DFT results

We ran HSE06 on orthorhombic SiGe (No. 38) and found that its computed direct band gap is 1.188 eV. We ran PBEsol on the (0001) facet of corundum (Al₂O₃) (film 6.6 angstroms in thickness) and found that its computed direct band gap is 4.932 eV. When bulk Al2O3 (corundum (alpha), R-3c) is measured, the optical gap is 8.8 eV (300 K, optical spectroscopy). We ran PBE on the (110) surface of CsCl-type CsH (Pm-3m) (8.2 Å film) and found that its computed direct band gap is 2.498 eV. When CsH (Fm-3m) is measured, the band gap is 4.4 eV (at zero pressure). We ran r2SCAN+rVV10 on a 2D form of orthorhombic Sb₂S₂BrI (No. 31) (1L) and found that its computed direct band gap is 2.104 eV.